DFT results

- scheelite-type lead(II) molybdate(001) slab, 6.0 Å film: r2SCAN+rVV10 calculated bandgap 3.41 eV
- HfTiO4 (P21), neutral Ti vacancy, 24-atom cell, from the pure elements: MACE-MPA-0 (machine-learned potential) formation energy E_f 13.61 eV
- TiSi (Cmmm): LDA (remark: doubtful: it includes the strain energy of another functional's geometry) enthalpy of formation -0.62 eV/atom [lab value: TiSi (Pnma): formation enthalpy -145 kJ/mol, or -0.752 eV/atom (direct reaction calorimetry)]
- In2SiS(11-20) slab (No. 160), 6.4 Å film: PET-OMAD-S (machine-learned potential) specific surface energy 0.47 J/m2
- MoSTe, neutral tellurium-site vacancy (VTe) in a sheet, under +1% of biaxial strain in its plane, 36-atom cell: HSE06 (remark: doubtful) ionization potential (IP) 4.81 eV
- WMo2S6 (Cm), neutral Mo vacancy (site 1 of 2), 27-atom cell: vdW-DF-cx M_tot per cell 0.002 μB, largest atomic spin magnetic moment 0.000 μB
- ScGe2SbS5 (No. 156), nanosheet, 1 layer: rev-vdW-DF2 conduction-band effective mass 1.11 mₑ
- BiSbSe3(100) slab (No. 62), 11.6 Å film: PBE (remark: doubtful: the k-points may have missed a band edge, or a crossing of bands) CBM depth below vacuum 4.38 eV
- indium(III) antimonide (No. 156), tin atom occupying an indium lattice site (SnIn), 1 in 18: PBE (remark: doubtful: it includes the strain energy of another functional's geometry) substitution energy 0.51 eV
- aluminium niobate(010) slab (No. 30), 9.2 Å film: r2SCAN (remark: doubtful: it includes the strain energy of another functional's geometry) specific surface energy 2.00 J/m2
- hexagonal trisodium antimonide(0001) slab, 14.3 Å film: HSE06@PBE CBM depth below vacuum 2.06 eV [lab value: Na3Sb (hexagonal, P63/mmc): electron affinity 2.5 eV (n-type)]
- SnGeSb2Se2Te3(010) slab (No. 8), 8.9 Å film: PBEsol calculated bandgap 0.00 eV
- ordered Zr0.5Ti0.5O2(100) slab (No. 51), 5.8 Å film: r2SCAN CBM depth below vacuum 4.07 eV
- GaAlPSb (No. 160), germanium atom occupying an aluminum lattice site (GeAl), 1 in 7: PBEsol unit-cell parameter a 4.123 angstrom, lattice constant c 20.11 angstrom, average of the 4 shortest interatomic distances from the doping site 2.539 angstrom, lattice volume change on a per-atom basis 0.473 %
- ordered AlP0.5As0.5(11-20) slab (No. 160), 15.8 Å film: HSEsol calculated direct gap E_g,dir 2.161 eV
- YGaO3 (C2/m), (001) surface, 6.0 Å film: HSE06@PBE ionization potential (IP) 7.66 eV